Simulation summary

Within r²SCAN, TaMoNiPt (Pmmm) is found to have a theoretical density of 15.08 g/cm^3, an average nearest-neighbour interatomic distance of 2.708 angstrom, a unit-cell edge length a of 3.802 angstrom, a lattice parameter b of 3.857 angstrom, a c-axis length of 3.985 angstrom and an average nearest-neighbor distance at the 12-coordinate Ni site of 2.745 angstrom. Ag2Ga2Te3S (C2) was studied in HSE06, where its theoretical density equals 5.635 g/cm^3, its average nearest-neighbour interatomic distance equals 2.504 angstrom, its unit-cell edge length a equals 13.05 angstrom, its lattice parameter b equals 6.301 angstrom, its c-axis length equals 6.168 angstrom and its lattice parameter β (conventional cell) equals 116.5 °. Na3VS2Se2 (Cmm2) was studied in r²SCAN, where its theoretical density equals 1.714 g/cm^3, its average nearest-neighbour interatomic distance equals 2.423 angstrom, its unit-cell edge length a equals 9.493 angstrom, its lattice parameter b equals 10.08 angstrom, its c-axis length equals 6.926 angstrom and its mean separation ⟨d⟩ between sodium and its 4 closest neighbors equals 2.838 angstrom. Within PBEsol, hcp Pb (P63/mmc) (started as C2/m) is found to have a theoretical density of 11.58 g/cm^3, an average nearest-neighbour interatomic distance of 3.465 angstrom, a unit-cell edge length a of 3.465 angstrom, a c-axis length of 5.715 angstrom and a shortest interatomic distance involving Pb of 3.465 angstrom. Measurements on it find a = 3.48, c = 5.59 Å (diffraction). Measurements on Pb (phase not stated) find a density of 11.35 g/cm³ (293 K, compressed). Within r²SCAN, vanadium monosulfide (P-6m2) is found to have a theoretical density of 5.248 g/cm^3, an average nearest-neighbour interatomic distance of 2.377 angstrom, a unit-cell edge length a of 3.143 angstrom, a c-axis length of 3.071 angstrom and an average nearest-neighbor distance at the 6-coordinate V site of 2.377 angstrom. In experiments on VS (hexagonal, P63/mmc), the density is 4.89 g/cm³ (theoretical density). GeSi5C6 (Pmm2) was studied in r²SCAN, where its theoretical density equals 3.728 g/cm^3, its average nearest-neighbour interatomic distance equals 1.890 angstrom, its unit-cell edge length a equals 3.105 angstrom, its lattice parameter b equals 9.318 angstrom, its c-axis length equals 4.390 angstrom and its average nearest-neighbor distance at the 4-coordinate Ge site equals 1.961 angstrom. Within r²SCAN, Al3InS2Se4 (P1) is found to have a theoretical density of 3.753 g/cm^3, an average nearest-neighbour interatomic distance of 2.307 angstrom, a unit-cell edge length a of 6.738 angstrom, a lattice parameter b of 6.769 angstrom, a c-axis length of 7.476 angstrom and a mean separation ⟨d⟩ between aluminum and its 4 closest neighbors of 2.375 angstrom. Within r²SCAN, Cu3AlNi2 (P3m1) is found to have a theoretical density of 8.001 g/cm^3, an average nearest-neighbour interatomic distance of 2.481 angstrom, a unit-cell edge length a of 2.578 angstrom, a c-axis length of 12.08 angstrom and an average nearest-neighbor distance at the 12-coordinate Cu site of 2.556 angstrom. AlBSb2 (P-4m2) was studied in HSE06, where its theoretical density equals 5.032 g/cm^3, its average nearest-neighbour interatomic distance equals 2.442 angstrom, its unit-cell edge length a equals 3.991 angstrom, its c-axis length equals 11.66 angstrom and its average nearest-neighbor distance at the 4-coordinate Sb site equals 2.477 angstrom. LiAuSi2 (P-6m2) was studied in r²SCAN, where its theoretical density equals 3.467 g/cm^3, its average nearest-neighbour interatomic distance equals 2.326 angstrom, its unit-cell edge length a equals 4.635 angstrom, its c-axis length equals 6.696 angstrom and its average first-shell bond length around the Si site equals 2.060 angstrom. ZrTiGeSi3 (C2) was studied in r²SCAN, where its theoretical density equals 5.191 g/cm^3, its average nearest-neighbour interatomic distance equals 2.614 angstrom, its unit-cell edge length a equals 5.005 angstrom, its lattice parameter b equals 8.591 angstrom, its c-axis length equals 5.064 angstrom and its lattice parameter β (conventional cell) equals 119.6 °. AgAu3Al4 (I4mm) was studied in r²SCAN, where its theoretical density equals 10.07 g/cm^3, its average nearest-neighbour interatomic distance equals 2.602 angstrom, its unit-cell edge length a equals 5.004 angstrom, its c-axis length equals 10.63 angstrom, its mean separation ⟨d⟩ between gold and its 6 closest neighbors equals 2.673 angstrom and its mean separation ⟨d⟩ between silver and its 6 closest neighbors equals 2.696 angstrom. CuAgGe2N2O2 (Pm) was studied in r²SCAN, where its theoretical density equals 5.604 g/cm^3, its average nearest-neighbour interatomic distance equals 1.838 angstrom, its unit-cell edge length a equals 5.247 angstrom, its lattice parameter b equals 3.065 angstrom, its c-axis length equals 6.959 angstrom and its lattice parameter β (conventional cell) equals 94.18 °. Within PBEsol, barium disilicide (C2/m) is found to have a theoretical density of 4.376 g/cm^3, an average nearest-neighbour interatomic distance of 2.736 angstrom, a unit-cell edge length a of 12.15 angstrom, a lattice parameter b of 4.176 angstrom, a c-axis length of 7.171 angstrom and a lattice parameter β (conventional cell) of 126.2 °. Experiment gives BaSi2 (orthorhombic BaSi2 type, Pnma) a density of 3.68 g/cm³. Within r²SCAN, RuCd2 (P4/mmm) is found to have a theoretical density of 8.543 g/cm^3, an average nearest-neighbour interatomic distance of 2.753 angstrom, a unit-cell edge length a of 4.702 angstrom, a c-axis length of 2.865 angstrom and an average nearest-neighbor distance at the 10-coordinate Cd site of 3.004 angstrom. CaSF (C2/m) was studied in HSE06, where its theoretical density equals 2.825 g/cm^3, its average nearest-neighbour interatomic distance equals 2.262 angstrom, its unit-cell edge length a equals 5.419 angstrom, its lattice parameter b equals 5.419 angstrom, its c-axis length equals 7.781 angstrom and its lattice parameter β (conventional cell) equals 110.3 °. φ-AgIn2 (I4/mcm) (under biaxial strain of -3% in the (001) plane) was studied in r²SCAN, where its theoretical density equals 8.558 g/cm^3 and its average nearest-neighbour interatomic distance equals 2.910 angstrom. Hf4AgCu (P4/mmm) was studied in r²SCAN, where its theoretical density equals 12.57 g/cm^3, its average nearest-neighbour interatomic distance equals 2.919 angstrom, its unit-cell edge length a equals 3.180 angstrom, its c-axis length equals 11.57 angstrom and its average nearest-neighbor distance at the 8-coordinate Ag site equals 3.002 angstrom. Within r²SCAN, Cd4HgS5 (I-4m2) is found to have a theoretical density of 5.275 g/cm^3, an average nearest-neighbour interatomic distance of 2.547 angstrom, a unit-cell edge length a of 4.167 angstrom, a c-axis length of 29.39 angstrom and an average nearest-neighbor distance at the 4-coordinate S site of 2.550 angstrom. When Cd4HgS5 (phase not stated) is measured, the density is 5.492 g/cm³ (orthorhombic, X-ray density from lattice parameters). BePbSn2Te4 (P2/m) was studied in r²SCAN, where its theoretical density equals 6.666 g/cm^3, its average nearest-neighbour interatomic distance equals 2.918 angstrom, its unit-cell edge length a equals 7.460 angstrom, its lattice parameter b equals 4.437 angstrom, its c-axis length equals 7.656 angstrom and its lattice parameter β (conventional cell) equals 108.6 °. Within r²SCAN, SnPb5S6 (P-31m) is found to have a theoretical density of 6.998 g/cm^3, an average nearest-neighbour interatomic distance of 2.973 angstrom, a unit-cell edge length a of 7.101 angstrom, a c-axis length of 7.320 angstrom and an average nearest-neighbor distance at the 6-coordinate S site of 2.992 angstrom. Within PBEsol, hcp Cd (P63/mmc) is found to have a theoretical density of 8.885 g/cm^3, an average nearest-neighbour interatomic distance of 2.971 angstrom, a unit-cell edge length a of 2.971 angstrom and an average nearest-neighbor distance at the 12-coordinate Cd site of 3.105 angstrom. When it is measured, the density is 8.65 g/cm³ (hexagonal, 298 K) and a = 2.98, c = 5.62 Å (hexagonal). YScS4 (P-1) was studied in r²SCAN, where its theoretical density equals 3.402 g/cm^3, its average nearest-neighbour interatomic distance equals 2.450 angstrom, its unit-cell edge length a equals 4.806 angstrom, its lattice parameter b equals 7.580 angstrom, its c-axis length equals 8.253 angstrom and its mean separation ⟨d⟩ between yttrium and its 7 closest neighbors equals 2.782 angstrom. magnesium orthosilicate (P-3m1) was studied in r²SCAN, where its theoretical density equals 3.202 g/cm^3, its average nearest-neighbour interatomic distance equals 1.768 angstrom, its unit-cell edge length a equals 5.939 angstrom, its c-axis length equals 4.777 angstrom and its average nearest-neighbor distance at the 6-coordinate Mg site equals 2.109 angstrom. When Mg2SiO4 (Pnma) is measured, the density is 3.2 g/cm³ (theoretical density). LiCu3 (Pmm2) was studied in r²SCAN, where its theoretical density equals 7.042 g/cm^3, its average nearest-neighbour interatomic distance equals 2.523 angstrom, its unit-cell edge length a equals 2.523 angstrom, its lattice parameter b equals 4.170 angstrom, its c-axis length equals 4.428 angstrom and its average nearest-neighbor distance at the 12-coordinate Li site equals 2.547 angstrom. InGa3O6 (R-3) was studied in r²SCAN, where its theoretical density equals 6.368 g/cm^3, its average nearest-neighbour interatomic distance equals 1.939 angstrom, its unit-cell edge length a equals 5.200 angstrom, its c-axis length equals 14.03 angstrom and its average nearest-neighbor distance at the 6-coordinate Ga site equals 2.023 angstrom. Within r²SCAN, In2PBi (P3m1) is found to have a theoretical density of 6.145 g/cm^3, an average nearest-neighbour interatomic distance of 2.683 angstrom, a unit-cell edge length a of 4.453 angstrom, a c-axis length of 14.78 angstrom and an average nearest-neighbor distance at the 4-coordinate Bi site of 2.854 angstrom. Within PBEsol, ZrW2B2 (I4/mmm) is found to have a theoretical density of 12.35 g/cm^3, an average nearest-neighbour interatomic distance of 2.210 angstrom, a unit-cell edge length a of 3.605 angstrom, a c-axis length of 9.946 angstrom and an average nearest-neighbor distance at the 8-coordinate W site of 2.481 angstrom. Within r²SCAN, ZrAuAl (F-43m) (under biaxial strain of +2% in the (001) plane) is found to have a theoretical density of 8.239 g/cm^3, an average nearest-neighbour interatomic distance of 2.744 angstrom, a minimum distance from Au to its nearest neighbors of 2.744 angstrom, a maximum distance from Au to its first-shell neighbors of 2.744 angstrom and an out-of-plane strain ε_⊥ for the (001) orientation of -1.859 %. Within r²SCAN, CaZnOTe (P6_3mc) is found to have a theoretical density of 4.806 g/cm^3, an average nearest-neighbour interatomic distance of 2.202 angstrom, a unit-cell edge length a of 4.047 angstrom, a c-axis length of 12.14 angstrom and an average nearest-neighbor distance at the 3-coordinate Ca site of 2.383 angstrom. double perovskite strontium aluminum niobate was studied in HSE06, where its theoretical density equals 5.538 g/cm^3, its average nearest-neighbour interatomic distance equals 2.086 angstrom, its unit-cell edge length a equals 7.770 angstrom and its average nearest-neighbor distance at the 12-coordinate Sr site equals 2.747 angstrom. Measurements on it find a = 7.786 Å (experimental cell edge). Sn5C3Ge2 (I-4m2) was studied in PBEsol, where its theoretical density equals 6.326 g/cm^3, its average nearest-neighbour interatomic distance equals 2.338 angstrom, its unit-cell edge length a equals 3.846 angstrom, its c-axis length equals 27.49 angstrom and its average first-shell bond length around the Sn site equals 2.323 angstrom.